Cr₂SrC₂ (I4/mmm, No. 139) / DFT-PBEsol / cell volume per atom 13.8 Å³/atom
titanite-type CaGe₂O₅ (C2/c, No. 15) / MACE-MPA-0+D3(BJ) (machine-learned potential) / cell volume per atom 11.6 Å³/atom; vs experimental value: CaGe2O5 (P1): volume 11.28 Å³/atom (diffraction)
barium disilicide (P6/mmm, No. 191) / MACE-MPA-0 (machine-learned potential) / cell volume per atom 25.7 Å³/atom; vs experimental value: volume 26.87 Å³/atom (diffraction)
Al₂NiPtIr₂ (P4mm, No. 99) / HSEsol / cell volume per atom 12.9 Å³/atom
Sr3CaTe4 (Cmmm) / r2SCAN+D3(BJ) / cell volume per atom 35.8 Å³/atom
TaPt5 (Cmmm), at 4 GPa / r2SCAN+SOC / cell volume per atom 15.3 Å³/atom
GaSrCsCl₆ (P312, No. 149) / DFT-PBEsol / cell volume per atom 34.3 Å³/atom
ZrCa₆O₈ (Fm3̄m, No. 225) / PET-OMat-S (machine-learned potential) / cell volume per atom 14.9 Å³/atom
IrRuGe₂ (P4/mmm, No. 123) / DFT-HSE06 / cell volume per atom 13.9 Å³/atom
rock-salt calcium telluride / DFT-PBEsol / cell volume per atom 31.2 Å³/atom; vs experimental value: volume 31.93 Å³/atom (diffraction)
YKS₂ (R3m, No. 160) / PET-OMAD-S (machine-learned potential) / cell volume per atom 25.2 Å³/atom; vs experimental value: YKS2 (R-3m): volume 25.54 Å³/atom (293 K, diffraction)
PtAl₃ (Pm3̄m, No. 221) / DFT-HSE06 / cell volume per atom 14.9 Å³/atom
Mg₅S₄Se (R3m, No. 160) / DFT-r2SCAN / cell volume per atom 23.4 Å³/atom
HfGe (Fm-3m) / MS2 / cell volume per atom 19.3 Å³/atom
silicon-III, -1.6% (001) biaxial strain / DFT-PBEsol / cell volume per atom 17.6 Å³/atom; vs experimental value: unstrained Si (Ia-3): volume 18.26 Å³/atom (diffraction)
NiFe₃Zr₈ (P422, No. 89) / optB88-vdW / cell volume per atom 18.6 Å³/atom
Ni₂La₂Ca (P2/m, No. 10) / DFT-r2SCAN / cell volume per atom 26.7 Å³/atom
RhRu (P4/mmm, No. 123) / DFT-PBEsol / cell volume per atom 13.4 Å³/atom
HfTiTaSn (P4mm) / r2SCAN+SOC / cell volume per atom 19.4 Å³/atom
Co₄Cu₃Ge₂ (P3̄m1, No. 164) / r2SCAN+rVV10 / cell volume per atom 11.3 Å³/atom
GaCdSbTe (R3m, No. 160) / DFT-PBEsol / cell volume per atom 31.2 Å³/atom
TaCo2B2 (I4/mmm), -1.5% biaxial strain in the (110) plane / AM05 / cell volume per atom 9.1 Å³/atom
Ag₃Cs₃P₂ (R3̄m, No. 166) / r2SCAN+D3(BJ)-ATM+SOC / cell volume per atom 31.1 Å³/atom
AlGaAu₂Se₄ (I4̄2m, No. 121) / DFT-r2SCAN / cell volume per atom 24.4 Å³/atom